DFT results

1. rhombohedral Sb₂Te₃ (space group R-3m): PET-OMat, harmonic, on a structure that the potential relaxed and DFT didn't (remark: without LO-TO splitting) highest phonon wavenumber at q = 0 (without LO–TO splitting) 168 cm⁻¹; vs measured: highest zone-centre phonon 165 cm⁻¹ (rhombohedral, Raman spectroscopy)
2. PrRu4P12 (space group Im-3): r²SCAN+D4 (remark: 4f moments left out) net spin moment 0.00 μB/atom
3. GaN (gallium nitride): HSE06+D3 calculated E_gap 3.38 eV; vs measured: band gap 3.4 eV (bulk)
4. Ta5Ge3 (space group I4/mcm): r²SCAN+rVV10 formation energy -0.44 eV atom⁻¹
5. Ti₃SiC₂ (space group P6₃/mmc): r²SCANh elastic tensor component C33 389 GPa, elastic tensor component C44 168 GPa, elastic tensor component C66 152 GPa
6. brucite Mg(OH)₂: PET-OMat (a learned potential that was trained on PBE), at its own relaxed structure and not DFT's cell volume per atom 8.4 A^3/atom; vs measured: volume 8.15 Å³/atom (diffraction)
7. rocksalt PbSe: revPBE+D3 length of lattice vector a 6.110 Å; vs measured: a = 6.125 Å (cubic)
8. cubic Sc₂O₃: PBE length of lattice vector a 9.893 Å; vs measured: a = 9.846 Å (cubic C-type (bixbyite))
9. hardystonite (Ca₂ZnSi₂O₇), on the r2SCAN+rVV10 structure: r2SCAN electronic contribution to the dielectric constant 2.89
10. paramelaconite (Cu₄O₃): r²SCAN+D3 formation energy -0.62 eV atom⁻¹
11. pyrite-type MnS₂: r²SCAN+rVV10 elastic tensor component C33 128 GPa, elastic tensor component C44 38.1 GPa, elastic tensor component C66 38.1 GPa
12. spinel MnCr₂S₄: AM05 length of lattice vector a 9.876 Å; vs measured: a = 10.129 Å (spinel)
13. Cs₂ZnGe₃Se₈ (space group P2₁2₁2₁): HSE06+D3 calculated E_gap 2.30 eV; vs measured: band gap 2.31 eV (orthorhombic)
14. chalcopyrite CuInS2 (space group I-42d): r²SCAN0 cell volume per atom 21.2 A^3/atom; vs measured: volume 21.20 Å³/atom (diffraction)
15. B32 LiIn: HSE06 cell volume per atom 19.8 A^3/atom; vs measured: volume 19.53 Å³/atom (diffraction)
16. anglesite (PbSO₄): B3LYP (remark: of the electrons alone, at long wavelengths) real part of the refractive index 1.79, birefringence 0.0253; vs measured: refractive index 1.89 (anglesite, at 589 nm), size of the birefringence 0.017 (anglesite, single crystal, at 589 nm)